DFT results

hybrid DFT (HSE06) gives tetragonal Bi<sub>2</sub>OS<sub>2</sub> (space group P4/nmm, tetragonal) a computed minimum direct energy gap of 1.30 eV and a computed energy gap including spin-orbit interaction of 0.68 eV. Experimentally, Bi2OS2 (P4/nmm) has an optical gap of 0.99 eV (from a Tauc plot that assumes a direct transition, at an unstated temperature, by diffuse reflectance, on a powder).